First-principles data

| Crystal | Space group | Functional | Result | experimental value |
|---|---|---|---|---|
| MgCu2SnSe4 | P-42m | MACE-MPA-0 (machine-learned potential) | GH 18.27 GPa; Young's modulus E in the Hill approximation 48.99 GPa; stiffness matrix element C11 64.03 GPa; stiffness matrix element C12 44.65 GPa; stiffness matrix element C13 43.27 GPa; stiffness matrix element C33 70.55 GPa | - |
| In5AsP3Sb | P1 | MACE-MPA-0 (machine-learned potential) | GH 23.69 GPa; Young's modulus E in the Hill approximation 62.56 GPa; maximum zone-centre phonon frequency ω_max of the modelled cell 310.3 1/cm; enthalpy of mixing ΔH_mix from the I-4 end members In5As4Sb and In5P4Sb -2.131 meV atom⁻¹; ν (Hill average) 0.320; empirically estimated Vickers hardness 3.577 GPa | - |
| Gd2S3-type scandium oxide | Pnma | PBEsol | GH 81.26 GPa; Young's modulus E in the Hill approximation 212.8 GPa; ν (Hill average) 0.309; vL (polycrystal) 8.074 km s⁻¹; polycrystalline transverse sound velocity 4.240 km s⁻¹; ΘD (elastic) 652.4 K | Sc2O3 (Ia-3): shear modulus 90.5 GPa (on a polycrystal), Young's modulus 229 GPa (powder, sonic resonance), Poisson's ratio 0.288 (polycrystal, 99.8% dense, ultrasonic pulse-echo), longitudinal speed of sound 8.803 km/s (polycrystal, 99.8% dense, ultrasonic pulse-echo), transverse speed of sound 4.801 km/s (polycrystal, 99.8% dense, ultrasonic pulse-echo) |
| CaPt3Ga2 | P6/mmm | PBEsol | GH 74.08 GPa; Young's modulus E in the Hill approximation 191.1 GPa; stiffness matrix element C11 244.4 GPa; stiffness matrix element C12 78.71 GPa; stiffness matrix element C13 109.9 GPa; stiffness matrix element C33 292.1 GPa | - |